CsAgFeF6 (Pnma): theory against experiment

Volume: expt.: 16.27 Å³/atom (diffraction) | calculated: r²SCAN+U 16.31 Å³/atom